How well do first-principles methods describe fcc Ni?

Lattice thermal conductivity at 300 K
- calculated, r2SCAN: 40 W/(m K)
- measured: 90.7 W/(m K) (thermal conductivity, 300 K)
- measured: 90.5 W/(m K) (thermal conductivity, 300 K, bulk)
- measured: 92 W/(m K) (thermal conductivity, fcc, 298 K)
- measured: 92.1 W/(m K) (thermal conductivity, 273 to 373 K)

Grüneisen parameter at 300 K
- calculated, r2SCAN: 1.87
- measured: 1.93 (zero-pressure value)
- measured: 1.8 (300 K, nominal value)
- measured: 1.91 (at normal volume (V/V0 = 1))

Plasma energy
- calculated, PBE: 6.973 eV
- calculated, PBEsol: 7.22 eV
- calculated, revPBE: 6.871 eV
- calculated, rSCAN: 7.573 eV
- calculated, r2SCAN: 7.79 eV
- calculated, rev-vdW-DF2: 7.07 eV
- calculated, PW91: 7.048 eV
- calculated, r2SCAN+rVV10: 7.787 eV
- calculated, r2SCAN, from the optical spectrum: 7.79 eV
- calculated, WC: 6.991 eV
- calculated, r2SCAN, from the Fermi surface: 7.81 eV
- calculated, LDA (VWN): 7.184 eV
- calculated, LDA: 7.188 eV
- calculated, AM05: 7.319 eV
- measured: 4.88 eV (Drude fit by eye to infrared optical constants)
- measured: 4.9 eV